Calculated properties

rock-salt lead monotelluride (space group #225) / DFT (PBE) / highest Γ-point phonon frequency of the simulation cell 72.01 cm⁻¹
orthorhombic iron tetraboride / DFT (PBEsol) / volume 7.1 Å^3/atom [lab value: volume = 7.28 Å³/atom (diffraction)]